r²SCAN predicts that fluorite-type NiSi2 ((111) biaxial strain, ε = +3.6%) has a lowest optical phonon at the zone centre (negative if imaginary) of 266.6 cm⁻¹, a resistivity from phonons at 300 K (in the basal plane) of 11.89 μΩ cm, a resistivity from phonons at 300 K (along c) of 13.52 μΩ cm, an electron-phonon coupling constant λ of 0.312 and an electrons' mean free path at 300 K of 11.92 nm. As measured, unstrained NiSi2 (Fm-3m) has a resistivity of 50 μΩ cm and a resistivity of 50 μΩ cm (295 K). GGA-PBEsol gives NaVNiAs2 (space group I-4m2) a lowest optical phonon at the zone centre (negative if imaginary) of 115.0 cm⁻¹. HSE predicts that BaPbTe2 (space group R-3m) has a calculated smallest direct gap of 2.233 eV. r²SCAN predicts that SnCd2Te3 (space group Ama2) has a lowest optical phonon at the zone centre (negative if imaginary) of 26.97 cm⁻¹. r²SCAN predicts that SnGeSi4 (space group I-4m2) ([110]–[001] shear strain: +3.6%) (remark: without LO-TO splitting) has a highest zone-center phonon of 469 cm-1. r2SCAN+rVV10 predicts that Co5SbTe2 (space group I4/mmm) has a formation energy of 0.11 eV/atom. BEEF-vdW predicts that KTlS3 (space group Cmc21) has a calculated band gap of 1.14 eV. GGA-PBEsol gives NaAcPb2SeS3 (space group Immm) an electron effective mass of 0.17 m_e. HSE predicts that La3FeGe (space group P4mm) has a formation energy of -0.01 eV/atom. rev-vdW-DF2 gives BaZrS3 (space group C2/m) a formation energy of -2.02 eV/atom. GGA-PBEsol predicts that LuInS2 (space group P63/mmc) has a static dielectric constant of 35.0. r²SCAN predicts that weberite-type La3TaO7 (space group Cmcm) (-1% axial strain in the [100] direction) has a volume of 15.0 Å³/atom. r²SCAN predicts that ScSb (space group P63/mmc) (pressurized to 2 GPa) has a resistivity at 300 K of 19.7 μΩ cm. BLYP gives Ta6BSi2 (space group P-62m) (remark: doubtful: it includes the strain energy of another functional's geometry) a formation energy of -0.29 eV/atom. r²SCAN gives YScCu (space group P4/nmm) a lattice constant a of 4.494 Å, a lattice constant c of 6.737 Å, a density of 4.819 g/cm³ and a mean distance to the nearest neighbour of 2.694 Å. SOGGA gives CaCu5 (space group F-43m) a density of states within about 0.2 eV of the Fermi level of 0.521 states/eV per atom. TASK predicts that MgInAlO4 (space group R3m) has an electron effective mass of 0.39 m_e. DFT-LDA predicts that ordered K0.25Rb0.25Li0.5I (space group Amm2) has a volume of 35.3 Å³/atom. GGA-PBEsol predicts that ScAl2Si2 (space group P-3m1) (remark: without LO-TO splitting) has a highest zone-center phonon of 392 cm-1. mBEEF predicts that CaNiGeSi2 (space group I4mm) has a volume of 16.6 Å³/atom. GGA-PBEsol gives chalcopyrite CdSnP2 (space group I-42d) a lowest optical phonon at the zone centre (negative if imaginary) of 56.16 cm⁻¹, a mean lattice thermal conductivity at 300 K of 17.29 W/(m K), a lattice thermal conductivity across the c axis at 300 K of 17.18 W/(m K), a lattice thermal conductivity along the c axis at 300 K of 17.53 W/(m K) and a mean lattice thermal conductivity at 300 K with a single isotope of each element of 18.22 W/(m K). When CdSnP2 (I-42d) is measured, the thermal conductivity is 14 W/(m K) (chalcopyrite, 300 K). r²SCAN predicts that Hf2TaIn (space group P4/mmm) has a density of states within about 0.2 eV of the Fermi level of 0.817 states/eV per atom, a mean Fermi velocity of 3.975 10⁵ m/s, a Drude plasma energy (mean over directions) of 4.364 eV, a Drude plasma energy (in the basal plane) of 4.856 eV, a Drude plasma energy (along c) of 3.158 eV and a resistivity times mean free path, ρλ (mean over directions) of 12.18 10⁻¹⁶ Ω m². DD-r2SCANH predicts that K2PtS2 (space group Cmc21) (at 2 GPa) has a calculated smallest direct gap of 3.481 eV. r²SCAN predicts that KNaAsH (space group P3m1) (constrained to the KNaPH lattice) has a mean distance to the nearest neighbour of 2.222 Å and a mean distance from the As site to its first shell of neighbours of 1.541 Å. DD-r2SCANH gives CdHfO3 (space group Cmcm) (on the lattice of CaHfO3) a calculated band gap of 4.82 eV. GGA-PBEsol gives LaYCdZn (space group P4mm) a resistivity times mean free path, ρλ (mean over directions) of 15.36 10⁻¹⁶ Ω m², a resistivity times mean free path, ρλ (in the basal plane) of 18.64 10⁻¹⁶ Ω m², a resistivity times mean free path, ρλ (along c) of 11.37 10⁻¹⁶ Ω m², a Poisson's ratio (Hill average) of 0.324, a longitudinal speed of sound in a polycrystal of 3.599 km/s and a transverse speed of sound in a polycrystal of 1.838 km/s. HSE predicts that Li5PO (space group P4/mmm) (remark: doubtful: it includes the strain energy of another functional's geometry) has a formation energy of -1.08 eV/atom. OFR2 gives HfTiNb8 (space group Cmmm) a volume of 17.9 Å³/atom. r²SCAN gives CrSn4 (space group Im-3m) a volume of 25.6 Å³/atom. HSE12 predicts that HfMoZn4 (space group F-43m) has a calculated band gap of 0.00 eV. r2SCAN+rVV10 predicts that Hf2TaWS4Se4 (space group C2/m) has a formation energy of -1.18 eV/atom. GGA-PBEsol predicts that Ta2Nb2CN (space group Imm2) (remark: doubtful) has an electron-phonon coupling constant λ of 1.042 and an electrons' mean free path at 300 K of 1.352 nm.